With r²SCAN, we obtain for a neutral Ti vacancy (site 3 of 3) in Ti3GaC in Cmmm (30-atom cell, from the pure elements) a defect formation energy of 2.95 eV.
With r²SCAN, we obtain for a (110)-oriented surface of L21 ScPd₂In (6.9 Å thick) a work function of 4.16 eV.
In the lab, undoped CuSiO3 (dehydrated dioptase, R-3) shows a band gap of 3.52 eV (powder, 300 K, UV-VIS reflectance). Calculations on a substitutional arsenic impurity at the copper site in orthorhombic CuSiO₃ in Pmma (site fraction 1/6) with DD-r2SCANH (remark: not the ground state; doubtful) yield a calculated widest gap near the Fermi level of 1.555 eV.
With PBEsol, we obtain for a substitutional platinum impurity at the ruthenium site in trigonal Ta₂Ru in P3̄m1 (site fraction 1/12) a substitution energy of 0.26 eV.